{"compound": "ordered GaSe0.75S0.25", "space_group": "P3m1, No. 156", "system": "under biaxial strain of +2% in the (0001) plane, other dimensions fixed", "method": "PBE+D3(BJ)", "average distance from each atom to its closest neighbor [Å]": 2.461, "shortest bond length from S to its first coordination sphere [Å]": 2.418, "d_max from S to its first coordination shell [Å]": 2.418}
{"compound": "cubic perovskite TiBaO3", "system": "(110) in-plane biaxial strain of +1.5%", "method": "PBE", "ρ [g/cm³]": 5.846, "average distance from each atom to its closest neighbor [Å]": 2.181, "shortest bond length from O to its first coordination sphere [Å]": 2.016, "d_max from O to its first coordination shell [Å]": 2.039, "relative change in the (110) interplanar spacing [%]": -0.822, "measured": "unstrained TiBaO3 (cubic perovskite, Pm-3m): density 6 g/cm³"}
{"compound": "Dy2LaCo13Si2 (dysprosium lanthanum cobalt silicide)", "space_group": "P6/mmm, No. 191", "method": "PBE", "cell length a [Å]": 5.093, "c [Å]": 11.26}
{"compound": "Ti3C2 MXene", "space_group": "P63/mmc, No. 194", "method": "PBEsol", "remark": "doubtful", "D(E) averaged from about 0.2 eV below to about 0.2 eV above E_F [states/eV per atom]": 0.286}
{"compound": "SnC (tin carbide)", "space_group": "R3m, No. 160", "system": "(0001) in-plane biaxial strain of -1.5%", "method": "PBE", "cell length a [Å]": 3.541, "c [Å]": 44.30, "ρ [g/cm³]": 6.770, "average distance from each atom to its closest neighbor [Å]": 2.179, "shortest bond length from C to its first coordination sphere [Å]": 2.178, "d_max from C to its first coordination shell [Å]": 2.202}
{"compound": "ordered Ta0.5Nb0.5As", "space_group": "Imm2, No. 44", "method": "LAK", "atomic volume [Å³/atom]": 18.1}
{"compound": "Au2AgIn2", "space_group": "P3m1", "method": "LDA", "remark": "doubtful", "D(E) averaged from about 0.2 eV below to about 0.2 eV above E_F [states/eV per atom]": 0.332}
{"compound": "lisitsynite (KBSi2O6)", "system": "uniaxial [001] strain of +1.5%", "method": "r2SCAN", "atomic volume [Å³/atom]": 12.4, "measured": "unstrained KBSi2O6 (P212121): volume 12.23 Å³/atom (diffraction)"}
{"compound": "ZrSn2Te4Se2", "system": "two-dimensional crystal", "method": "PBEsol", "formation enthalpy [eV per atom]": -0.39}
{"compound": "HGaO2", "space_group": "Pnma", "system": "on the lattice of HScO2", "method": "HSE06", "theoretical band-gap energy [eV]": 3.45, "measured": "HGaO2 (α, orthorhombic, Pnma): optical gap 5.27 eV (direct allowed, sol-gel film on quartz annealed at 300 C, UV-VIS absorption)"}
{"compound": "ordered W0.75Mo0.25S2", "space_group": "Imm2, No. 44", "system": "uniaxial [100] strain of -2%", "method": "MACE-MPA-0+D3(BJ) (machine-learned potential)", "atomic volume [Å³/atom]": 17.8}
{"compound": "hexagonal close-packed Zr", "method": "ADP (force field)", "minimum optical phonon frequency ω_min at the Γ point (imaginary modes negative) [cm⁻¹]": 83.68}
{"compound": "VMo3S7Se", "space_group": "Cm, No. 8", "method": "PBE+D3(BJ)", "atomic volume [Å³/atom]": 17.3}
{"compound": "TiTa2Nb3N6 (titanium tantalum niobium nitride)", "space_group": "P3m1, No. 156", "system": "(0001) in-plane biaxial strain of -1.6%", "method": "rev-vdW-DF2", "D(E) averaged from about 0.4 eV below to about 0.4 eV above E_F [states/eV per atom]": 0.292}
{"compound": "VTmSi2O7", "space_group": "Cmme, No. 67", "method": "PBE+U", "formation enthalpy [eV per atom]": -3.23}
{"compound": "Ca4Co6MoO16 (calcium cobalt molybdenum oxide)", "space_group": "Fmm2, No. 42", "method": "PBE+U", "formation enthalpy [eV per atom]": -2.04}
{"compound": "ZnGeN2", "space_group": "P-6m2, No. 187", "method": "PBE+D3(BJ)", "formation enthalpy [eV per atom]": 0.66}
{"compound": "Y6GaC2Pb", "space_group": "P4/mmm", "method": "PBE", "DOS at the Fermi level [states/eV per atom]": 0.316}
{"compound": "ScSn2TaO6 (scandium tin tantalum oxide)", "space_group": "Pmm2, No. 25", "method": "SevenNet-l3i5 (machine-learned potential)", "minimum optical phonon frequency ω_min at the Γ point (imaginary modes negative) [cm⁻¹]": -130.8}
{"compound": "Ge3Si", "space_group": "P3m1", "system": "-4.5% biaxial strain in the (0001) plane", "method": "B3PW91", "theoretical lowest direct bandgap [eV]": 1.492}
{"compound": "InSbTe3", "space_group": "C2/m, No. 12", "method": "PBE+D3(BJ)", "atomic volume [Å³/atom]": 30.7}
{"compound": "LaSbSc2O6", "space_group": "R32, No. 155", "system": "P = 16 GPa", "method": "PBEsol", "atomic volume [Å³/atom]": 11.8}
{"compound": "Au12Eu2As6P", "space_group": "P-3, No. 147", "method": "PBE+U", "cell length a [Å]": 10.09, "c [Å]": 4.971}
{"compound": "LaAl2Ge2 (lanthanum aluminum germanide)", "space_group": "P-3m1, No. 164", "method": "PET-MAD-S 1.6 (machine-learned potential)", "minimum optical phonon frequency ω_min at the Γ point (imaginary modes negative) [cm⁻¹]": 94.27}
{"compound": "CsTlCl3", "space_group": "Fm-3m", "method": "r2SCAN", "atomic volume [Å³/atom]": 34.7}
{"compound": "ordered Hf0.5Ti0.5Si", "space_group": "Pmc21, No. 26", "system": "(001) in-plane biaxial strain of +1.5%", "method": "PBE", "D(E) averaged from about 0.2 eV below to about 0.2 eV above E_F [states/eV per atom]": 0.285, "E_strained − E_unstrained [meV/atom]": 5.820, "half-trace of the in-plane stress tensor (compression negative) [GPa]": 3.884}
{"compound": "Mo", "space_group": "Im-3m", "method": "PBE", "D(E) averaged from about 0.2 eV below to about 0.2 eV above E_F [states/eV per atom]": 0.621, "average Fermi velocity [10⁵ m/s]": 7.919, "VRH shear modulus G [GPa]": 121.2, "E_Hill [GPa]": 315.7, "C11 [GPa]": 470.4, "C12 [GPa]": 163.0, "measured": "shear modulus 122 GPa (bcc), Young's modulus 317 GPa (bcc, 294 K), C11 463.7 GPa (single crystal, 273 K), C12 176 GPa (bcc)"}
{"compound": "ordered Hg0.5Zn0.5Se", "space_group": "P-3m1, No. 164", "method": "HSE06", "theoretical lowest direct bandgap [eV]": 1.252}
{"compound": "AlVC2 (aluminum vanadium carbide)", "space_group": "P3m1, No. 156", "system": "(0001) in-plane biaxial strain of -2%", "method": "PBEsol", "remark": "doubtful", "E_strained − E_unstrained [meV/atom]": 12.96}
{"compound": "Sr2ZrPbO6 (strontium zirconium lead oxide)", "space_group": "I4/m, No. 87", "method": "PBE", "atomic volume [Å³/atom]": 15.0}
{"compound": "BaPbV2Se6 (barium lead vanadium selenide)", "space_group": "P-6m2, No. 187", "method": "LAK", "D(E) averaged from about 0.2 eV below to about 0.2 eV above E_F [states/eV per atom]": 0.425, "spin polarization near E_F [%]": 93.11, "largest atomic spin magnetic moment [μB]": 1.584}
{"compound": "ReNbSSe3", "space_group": "P3m1, No. 156", "method": "PBE", "remark": "doubtful: it includes the strain energy of another functional's geometry", "formation enthalpy [eV per atom]": -0.50}